DFT results

Calculations on orthorhombic Li₂AgCl₃ [Immm, #71] (+2.4% (100) biaxial strain) with PW91 (remark: doubtful) yield a hole mass (harmonic mean over directions) of 1.333 m_e.

Calculations on AgNiSn2 [P-3m1] with DFT-PBEsol yield a lowest optical phonon at the zone centre (negative if imaginary) of 111.1 cm⁻¹.

Calculations on wilkmanite (Ni3Se4) [C2/m] (+4.5% biaxial strain in the (010) plane, other dimensions held) with DFT-PBE yield a mean distance to the nearest neighbour of 2.482 Å, a shortest distance from Ni to its first shell of neighbours of 2.434 Å and a longest distance from Ni to its first shell of neighbours of 2.787 Å.

Calculations on trigonal LaAl₂Ge₂ [P3̄m1, #164] (+1.5% (0001) biaxial strain) with DFT-PBE (remark: without LO-TO splitting) yield a top optical phonon of 266 cm-1.

With DFT-PBE, we obtain for tetragonal HgMnTe₂ [P4̄m2, #115] (remark: not the ground state) a computed band gap of 0.0 eV.

Calculations on hexagonal IrRhCu₆ [P6̄m2, #187] (under an applied pressure of 12 GPa) with DFT (LDA) yield a volume of 11 Å³/atom.

Calculations on trigonal Cd₃S₂Se [P3m1, #156] with DFT-PBEsol yield a hole mass (harmonic mean over directions) of 0.273 m_e.

With DFT (LDA), we obtain for orthorhombic Ga₂AsCl [Pmn2₁, #31] a volume of 20 Å³/atom.

With LDA+U, we obtain for tetragonal copper(II) oxide [P4/nmm, #129] a density of states within about 0.2 eV of the Fermi level of 0.456 states/eV per atom and a mean Fermi velocity of 5.186 10⁵ m/s.

Calculations on hexagonal VSSe [P6₃mc, #186] (in the unit cell of SnSSe) with DFT-PBE yield a net moment of 0.4 μB/atom.

Calculations on orthorhombic ZrTiSe₄ [Cmmm, #65] with DFT-PBEsol yield a volume of 24 Å³/atom. Measurements on ZrTiSe4 (P2/m) find a volume of 23.13 Å³/atom (diffraction).

With AM05, we obtain for rhombohedral In₂Ga₃N₅ [R3m, #160] (remark: doubtful: the gap is so narrow that the bands may be inverted) a hole mass (harmonic mean over directions) of 0.177 m_e.

With PW91, we obtain for cubic ScPdZnAl [F4̄3m, #216] a volume of 16 Å³/atom.

Calculations on orthorhombic BiAlO₃ [Pmm2, #25] with PBE+D3(BJ) yield a volume of 12 Å³/atom.

With DFT-PBEsol, we obtain for hexagonal LiMg₇ [P6̄m2, #187] (+0.5% (0001) biaxial strain) a strain normal to the (0001) plane of -0.198 %.

Calculations on Fe2Co3Ni3 [P4mm] (-2.25% uniaxial strain along [110]) with DFT-PBEsol yield a lattice constant a of 3.442 Å, a lattice constant c of 7.059 Å, a density of 9.225 g/cm³, a mean distance to the nearest neighbour of 2.410 Å, a shortest distance from Fe to its first shell of neighbours of 2.410 Å and a longest distance from Fe to its first shell of neighbours of 2.483 Å.

With PET-OMat-S (machine-learned potential), we obtain for Ni2AgSn [Fm-3m] a volume of 15 Å³/atom.

With GLLB-SC, we obtain for CdCl2-type magnesium dichloride a computed smallest direct gap of 9.472 eV. When it is measured, the band gap is 9.2 eV.

With vdW-DF-cx, we obtain for CaCl2-type calcium bromide [Pnnm, #58] (+1.2% (100) biaxial strain) a lowest optical phonon at the zone centre (negative if imaginary) of 47.29 cm⁻¹.

Calculations on rhombohedral In₂Al₅ [R3̄m, #166] with DFT-PBE yield a density of states within about 0.2 eV of the Fermi level of 0.438 states/eV per atom.

Calculations on cubic HfCo₂ [Fd3̄m, #227] (-1% (001) biaxial strain) with AM05 yield a computed band gap of 0.0 eV.

With DFT-PBEsol, we obtain for CdZnTi2O6 [R3] (+0.5% biaxial strain in the (0001) plane) a lattice constant a of 5.187 Å, a lattice constant c of 14.15 Å, a density of 5.582 g/cm³, a mean distance to the nearest neighbour of 1.931 Å, a shortest distance from Zn to its first shell of neighbours of 2.039 Å and a longest distance from Zn to its first shell of neighbours of 2.245 Å.

Calculations on cubic Ag₄CrF₇ [F4̄3m, #216] with PBE+U yield a volume of 19 Å³/atom.

With SevenNet-l3i5+D3(BJ) (machine-learned potential), we obtain for 1T-tin(IV) selenide [P3̄m1, #164] (sheared by +5.4% between the [11̄00] and [0001] axes) (remark: without LO-TO splitting) a top optical phonon of 217 cm-1.